First-principles data

compound & space group & case & theory & volume [Å³/atom] & experiment \\
\hline
Mo & Im-3m & - & GGA-PBE & 15.8 & volume 15.58 Å³/atom (diffraction) \\
CrB-type YSi & Cmcm & - & GGA-PBE & 21.7 & - \\
GaIn$_{2}$N$_{3}$ & I4/mmm, no. 139 & - & TPSS & 11.9 & - \\
rock-salt LaSe & Fm-3m & +0.5% biaxial strain in the (001) plane & PET-OMat-S (machine-learned potential) & 28.7 & unstrained LaSe (Fm-3m): volume 27.82 Å³/atom (diffraction) \\
titanium aluminide & I4$_{1}$/amd, no. 141 & - & CHGNet 0.3.0 (machine-learned potential) & 16.5 & - \\
D022 VAl3 & I4/mmm & -0.8% uniaxial strain along [110] & GGA-PBEsol & 14.3 & - \\
WMoN & R3m & - & GGA-PBEsol & 11.8 & - \\
face-centered cubic platinum & - & - & GGA-PBE & 15.6 & volume 15.09 Å³/atom (diffraction) \\
wurtzite BeO & P63mc & at 3 GPa & DFT-LDA & 6.5 & BeO (P63mc) at ambient pressure: volume 6.90 Å³/atom (diffraction) \\
hexagonal close-packed zinc & - & (11-20)-plane biaxial strain: +4.5% & r2SCAN meta-GGA & 15.7 & unstrained Zn (P63/mmc): volume 15.21 Å³/atom (diffraction) \\
alpha-molybdenum diboride & - & pressure: 12 GPa & GGA-PBE & 8.5 & MoB2 (P6/mmm) at ambient pressure: volume 8.14 Å³/atom (diffraction) \\
rock-salt magnesium sulfide & Fm-3m, no. 225 & - & revTPSS & 17.7 & volume 17.61 Å³/atom (diffraction) \\
hexagonal diamond silicon & - & - & GGA-PBE & 20.4 & Si (Fd-3m): volume 20.02 Å³/atom (298 K, diffraction) \\
molybdenum diphosphide & P6/mmm, no. 191 & - & GGA-PBEsol & 13.5 & - \\
CsBr2F & P4/mmm & +3% biaxial strain in the (001) plane & PET-OMAD-S (machine-learned potential) & 34.2 & - \\
D022 tantalum trialuminide & - & (110)-plane biaxial strain: -1.2% & EAM (force field) & 16.6 & unstrained TaAl3 (I4/mmm): volume 15.75 Å³/atom (293 K, diffraction) \\
antifluorite sodium telluride & - & (001)-plane biaxial strain: -1.6% & PET-OMat-S (machine-learned potential) & 32.3 & unstrained Na2Te (Fm-3m): volume 32.60 Å³/atom (diffraction) \\
AlCu$_{2}$Pt & P-3m1, no. 164 & - & GGA-PBEsol & 13.3 & - \\
antifluorite sodium selenide & Fm-3m, no. 225 & uniaxial strain ε = -1.5% along [001] & PET-OMAD-S (machine-learned potential) & 25.8 & unstrained Na2Se (Fm-3m): volume 26.31 Å³/atom (diffraction) \\
K3AuO & Pm-3m & -0.5% biaxial strain in the (001) plane & r2SCAN meta-GGA & 28.4 & unstrained K3AuO (Pm-3m): volume 28.78 Å³/atom (diffraction) \\
antifluorite lithium telluride & - & - & GGA-PBEsol & 22.3 & volume 22.93 Å³/atom (diffraction) \\
RbN3 & P4/mmm & - & r2SCAN meta-GGA & 19.5 & - \\
cubic barium chloride & - & - & DFT-LDA & 30.1 & volume 32.95 Å³/atom (diffraction) \\
Ta$_{3}$VN$_{4}$ & P-6m2, no. 187 & - & GGA-PBEsol & 10.1 & - \\